* CoLa2 [I4/mcm, #140]: DFT (r2SCAN) calculated VBM–CBM gap 0.00 eV
* cubic Laves phase lanthanum dialuminide [Fd-3m, #227]: DFT (r2SCAN) calculated VBM–CBM gap 0.00 eV [lab value: band gap 0 eV (a metal, no gap)]
* BaNb2O11P2 [Cm, #8]: DFT (r2SCAN) calculated VBM–CBM gap 2.79 eV [lab value: BaNb2O11P2 (R-3m): band gap 3.55 eV (powder, UV/Vis spectroscopy)]
* BaPS4 [P-1, #2]: hybrid DFT (HSE06) calculated VBM–CBM gap 3.20 eV
* O16PbSi4Zr3 [Cm, #8]: hybrid DFT (HSE06) calculated VBM–CBM gap 3.54 eV
* InNbS2 [P-6m2, #187]: DFT (PBE) calculated VBM–CBM gap 0.00 eV
* CuNb2Ti2Zn [P4mm, #99]: DFT (r2SCAN) calculated VBM–CBM gap 0.00 eV
* perovskite-type BLuRh3: DFT (PBE) calculated VBM–CBM gap 0.00 eV
* LaO7RbV2 [Amm2, #38]: hybrid DFT (HSE06) calculated VBM–CBM gap 2.63 eV
* RbSnI2Cl [Pnma]: DD-r²SCANH with spin-orbit coupling calculated VBM–CBM gap 1.76 eV
* AlCLuOs2 [Cmcm, #63]: DFT (r2SCAN) calculated VBM–CBM gap 0.00 eV
* demicheleite-(Cl) (bismuth sulfochloride) [Pnma, #62]: DD-RSH-CAM with spin-orbit coupling calculated VBM–CBM gap 2.09 eV [lab value: band gap 1.89 eV (SbSI type)]
* Ba2GaO5Sc [Imma, #74]: DFT (r2SCAN) calculated VBM–CBM gap 3.40 eV
* bismuth orthoborate [Cc, #9]: hybrid DFT (HSE06) calculated VBM–CBM gap 4.69 eV
* I5Rb [Cc, #9]: hybrid DFT (HSE06) calculated VBM–CBM gap 2.15 eV
* rubidium tin trichloride [Pnma, #62]: hybrid DFT (HSE06) calculated VBM–CBM gap 3.97 eV
* CoNiGa3 [P3m1]: DFT (r2SCAN) calculated VBM–CBM gap 0.00 eV
* CsF7InSc [Pmma, #51]: DFT (r2SCAN) calculated VBM–CBM gap 5.28 eV
* ordered PbTe0.5S0.5 [R-3m, #166]: r²SCAN+rVV10 calculated VBM–CBM gap 0.80 eV
* rutile SnO2 [P42/mnm], start: HSE06: GW (G0W0 from HSE06) calculated VBM–CBM gap 3.90 eV [lab value: band gap 3.59 eV (rutile)]
* ordered Rb0.5K0.5I [Fm-3m, #225]: DD-RSH-CAM with spin-orbit coupling calculated VBM–CBM gap 5.83 eV
* BaGeHIn [P3m1, #156]: hybrid DFT (HSE06) calculated VBM–CBM gap 0.00 eV
* Br2PdS6 [P21/c, #14]: vdW-DF-cx calculated VBM–CBM gap 1.59 eV
* Co3DyMgNi [R3m, #160]: DFT (r2SCAN) (remark: 4f levels left out) calculated VBM–CBM gap 0.00 eV